Calculated properties

| formula | space group | system | functional | remark | highest optical phonon frequency at Γ [cm^-1] | experimental value |
|---|---|---|---|---|---|---|
| PdTe2 | P-3m1 | at 6 GPa | PET-MAD-S 1.6 (machine-learned potential) | without LO-TO splitting | 191 | - |
| ordered Hf0.5Ti0.5O2 | No. 119 | under 2.5 GPa pressure | GGA-PBEsol | without LO-TO splitting | 697 | - |
| rocksalt silver(I) chloride | - | ε_[001] = +1.5%, uniaxial | r2SCAN meta-GGA | without LO-TO splitting | 122 | unstrained AgCl (Fm-3m): highest zone-centre phonon 105 cm⁻¹ (290 K, far-infrared reflection) |
| AgCo | No. 187 | - | SevenNet-l3i5 (machine-learned potential) | without LO-TO splitting | 238 | - |
| 4H-ZnS | P63mc | - | GGA-PBE | without LO-TO splitting | 325 | ZnS (F-43m): highest zone-centre phonon 276.9 cm⁻¹ (inelastic neutron scattering at room temperature) |
| wurtzite cadmium(II) selenide | - | ε_[0001] = -0.5%, uniaxial | PBEsol+D3(BJ) | without LO-TO splitting | 202 | - |
| zincblende gallium(III) arsenide | No. 216 | -2% equibiaxial strain in (001) | MACE-MPA-0 (machine-learned potential) | without LO-TO splitting | 255 | unstrained GaAs (F-43m): highest zone-centre phonon 269 cm⁻¹ (far-infrared ellipsometry) |
| LuCu2InO4 | P-3m1 | - | r2SCAN+D3(BJ) | without LO-TO splitting | 746 | - |
| InLiNCl | No. 160 | - | PBE+D3(BJ) | without LO-TO splitting | 470 | - |
| GeSi2 | No. 44 | -0.8% equibiaxial strain in (001) | PET-OMAD-S (machine-learned potential) | without LO-TO splitting | 480 | - |
| magnesium tin nitride | No. 160 | - | PBE+D3 | without LO-TO splitting | 639 | - |
| AlGaCo | No. 216 | - | GGA-PBEsol | without LO-TO splitting | 299 | - |
| PbGe2Te3 | Immm | - | PET-OMat-S (machine-learned potential) | without LO-TO splitting | 126 | - |
| ZrSi3Ge4 | No. 156 | - | SevenNet-0 (machine-learned potential) | without LO-TO splitting | 373 | - |
| NiPt3Hf4Ge4 | No. 160 | - | MACE-MPA-0 (machine-learned potential) | without LO-TO splitting | 226 | - |
| Ge3S2Se | No. 164 | - | DFT-LDA | without LO-TO splitting | 263 | - |
| dicesium trisulfide | No. 36 | - | GGA-PBE | without LO-TO splitting | 452 | - |
| Ru5Cu2Al3 | P2/m | - | PET-OMat-S (machine-learned potential) | without LO-TO splitting | 334 | - |
| CaC2-I | I4/mmm | - | GGA-PBE | without LO-TO splitting | 1861 | highest zone-centre phonon 1858 cm⁻¹ (Raman) |
| Ge2Si | No. 44 | - | Tersoff (force field) | without LO-TO splitting | 443 | - |
| ordered Si0.5Ge0.5 | No. 51 | under biaxial strain of +2.4% in the (100) plane, other dimensions fixed | GGA-PBE | without LO-TO splitting | 448 | Si0.5Ge0.5 (diamond-type random alloy, Fd-3m): highest zone-centre phonon 490 cm⁻¹ (film, 300 K, Raman scattering) |
| ordered In0.5Al1.5O3 | No. 148 | - | MACE-MPA-0 (machine-learned potential) | without LO-TO splitting | 735 | - |
| magnesium germanium nitride | No. 160 | - | MACE-MPA-0+D3(BJ) (machine-learned potential) | without LO-TO splitting | 803 | - |
| RbCSeF3 | No. 14 | - | r2SCAN meta-GGA | without LO-TO splitting | 1063 | - |